Ag2HgSiTe4 (I-42m), (100) surface, 6.3 Å film
functional: DFT (PBEsol)
surface energy: 0.37 J/m2

Li2SnN2 (P-3m1), (11-20) surface, 8.1 Å film
functional: hybrid DFT (HSE06)
calculated smallest direct gap: 1.721 eV

(0001)-oriented 4H-germanium surface, film thickness: 13.1 Å, termination: H
functional: DFT (PBEsol)
surface energy relative to the bulk and H2 molecules: 0.294 J/m²

(11-20)-oriented TaSiC2 surface (No. 160), d_slab = 4.8 Å
functional: rev-vdW-DF2
work function: 4.68 eV

t-hafnium(IV) oxide
functional: DFT (LDA)
lattice constant a: 3.537 Å
lattice constant c: 5.102 Å
density: 10.95 g/cm³
mean distance to the nearest neighbour: 2.051 Å
shortest distance between two atoms: 2.051 Å
experiment: HfO2 (tetragonal, P42/nmc): density 10 g/cm³ (high-temperature form)

(110)-oriented ScHfCu2 surface (No. 123), d_slab = 4.5 Å
functional: DFT (PBEsol)
work function: 3.71 eV

(001)-oriented KMnS2 surface (No. 15), d_slab = 7.3 Å
functional: DFT (PBE)
work function: 4.51 eV

LaBiO2I2, Sn substituting for Bi in a sheet, 1 in 4
functional: TPSS
calculated widest gap near the Fermi level: 1.416 eV
calculated gap between filled and empty levels: 0.000 eV

rock-salt ZrN (Fm-3m), neutral B interstitial, 32-atom cell, Zr-rich
functional: PET-MAD-S 1.6 (machine-learned potential)
defect formation energy: 3.49 eV

ordered Zn0.5Cd0.5In2O4 (No. 216)
functional: PBE+D3(BJ)
energy of formation: -1.47 eV/atom

(001)-oriented GeSi2 surface (No. 12), film thickness: 11.5 Å, termination: H
functional: DFT (PBE)
surface energy relative to the bulk and H2 molecules: 0.193 J/m²

molybdenum diboride (No. 194), S incorporated on the B sublattice (SB) (site 2 of 3), 1/32 substitution
functional: DFT (PBE)
lattice constant a: 3.037 Å
lattice constant c: 14.07 Å
mean distance from the doped site to its 3 nearest neighbours: 1.873 Å
change in volume per atom: 1.791 %

α-calcium dihydride
functional: DFT (PBEsol)
volume: 11.4 Å³/atom
experiment: volume 12.25 Å³/atom (150 K, diffraction)

ordered BiSbSe1.5S0.5Te (No. 6), atomically thin sheet, 1 ML
functional: PBE+D3(BJ)
mean electron mass: 0.11 m_e

ordered W0.5Mo0.5N (No. 164)
functional: PET-OMAD-S (machine-learned potential)
lowest optical phonon at the zone centre (negative if imaginary): 153.3 cm⁻¹

(10-10)-oriented tantalum(III) nitride surface (No. 194), d_slab = 5.1 Å
functional: r2SCAN+SOC
remark: doubtful: it includes the strain energy of another functional's geometry
surface energy: 2.27 J/m2

Sc3In2GaN6 (No. 12)
functional: DFT (r2SCAN)
remark: doubtful: the cell and its end members may not have kept one structure
energy of mixing from ScInN2 and ScGaN2 in the P4/mmm structure: 3.775 meV/atom

ordered TiTa0.5Nb0.5C2 (No. 160), neutral Ta antisite on the Nb site (TaNb), supercell size: 32 atoms
functional: DFT (r2SCAN)
density of states within about 0.4 eV of the Fermi level: 0.278 states/eV per atom

In4TeSe2S (P3m1)
functional: PBE+D3
remark: doubtful: it includes the strain energy of another functional's geometry
energy of formation: -0.47 eV/atom

wurtzite InSb (P63mc), (11-20) surface, 6.9 Å film
functional: revTPSS
calculated smallest direct gap: 1.162 eV
experiment: bulk InSb (F-43m): band gap 0.16 eV

(010)-oriented IrPtGe2 surface (No. 26), d_slab = 12.5 Å
functional: DFT (PBEsol)
remark: doubtful: it includes the strain energy of another functional's geometry
surface energy: 1.97 J/m2

Ga3Al3N2P4 (Cm), Cd substituting for Al (site 3 of 3), 16.7% Cd
functional: DFT (LDA)
lattice constant a: 13.57 Å
lattice constant b: 3.564 Å
lattice constant c: 8.698 Å
mean distance from the doped site to its nearest neighbour: 2.185 Å
change in volume per atom: 1.109 %

ordered PbSi1.5Ge2.5 (No. 44)
functional: LAK
volume: 26.2 Å³/atom

PbSnTe2 (P4/mmm), Se substituting for Te (next to 2 Pb and 4 Sn), 1 in 16
functional: PET-MAD-S 1.6 (machine-learned potential)
substitution energy: -0.14 eV